Computed values

crystal  symmetry  case  functional  remark  top zone-centre optical mode [cm-1]  measured
ordered Ga0.5Al0.5Sb  P3m1, no. 156  -  DFT (PBEsol)  without LO-TO splitting  323  -
LuN3Y2  Immm, no. 71  -  MACE-MPA-0 (machine-learned potential)  without LO-TO splitting  490  -
ordered HgS0.875Se0.125  P3m1, no. 156  -  PET-OMat-S (machine-learned potential)  without LO-TO splitting  265  -
Al2Ni  Immm, no. 71  -  RPBE  without LO-TO splitting  445  -
SnGeSeTe  P4/mmm  -  DFT (PBE)  without LO-TO splitting  102  -
AsB4P2Sb  Pmm2, no. 25  [001] axis strained by +2%, remaining dimensions unchanged  MACE-MPA-0 (machine-learned potential)  without LO-TO splitting  526  -
TiS2  P-3m1  -  DFT-LDA  without LO-TO splitting  393  -
VTe2  -  sheet, on the lattice of MoTe2  CHGNet 0.3.0 (machine-learned potential)  without LO-TO splitting  203  -
BaCdOSe  Pm, no. 6  -  SevenNet-l3i5 (machine-learned potential)  without LO-TO splitting  425  -
C3Ge2Sn  P3m1, no. 156  -  MACE-MPA-0 (machine-learned potential)  without LO-TO splitting  868  -
ordered Mg0.5Cd0.5Se  P3m1, no. 156  -  DFT (PBE)  without LO-TO splitting  262  -
WC-type molybdenum monocarbide  -  -  DFT (PBE)  without LO-TO splitting  594  -
Ba2RuSnO6  Fm-3m  -  MACE-MPA-0 (machine-learned potential)  without LO-TO splitting  640  -
Ge3Si  P3m1  -  GFN1-xTB (tight binding)  without LO-TO splitting  324  -
rhombohedral BaTiO3  R3m  -1.6% biaxial strain in the (10-10) plane  rigid-ion Morse (force field)  doubtful; without LO-TO splitting  674  unstrained BaTiO3 (R3m): highest zone-centre phonon = 522 cm⁻¹ (single crystal, Raman scattering)
ordered Sn0.25Ge0.75  P-3m1, no. 164  under biaxial strain of -1.6% in the (0001) plane  DFT (PBEsol)  without LO-TO splitting  275  -
MoSSe  -  nanosheet, in-plane ε_xx = ε_yy = +2%  DFT-LDA  without LO-TO splitting  424  -
Ga4In4SSe7  P3m1, no. 156  -  PET-OMAD-S+D3(BJ) (machine-learned potential)  without LO-TO splitting  296  -
As2In2Sr  P63/mmc, no. 194  [11-20] axis strained uniaxially by -2.4%  MACE-MPA-0 (machine-learned potential)  without LO-TO splitting  188  -
AsPPd2Sr  I4mm, no. 107  -  PET-MAD-S 1.6 (machine-learned potential)  without LO-TO splitting  269  -
Mg2Na2SeSi  Pmm2, no. 25  -  SevenNet-l3i5 (machine-learned potential)  without LO-TO splitting  389  -
AcH2 (actinium dihydride)  Fm-3m, no. 225  [111] axis strained uniaxially by -1.5%  r2SCAN meta-GGA  without LO-TO splitting  959  -
Co5Ru3Si8  Cm, no. 8  -  MACE-MPA-0 (machine-learned potential)  without LO-TO splitting  391  -
ordered Al0.5Ga0.5P  P3m1, no. 156  -  DFT (PBEsol)  without LO-TO splitting  436  -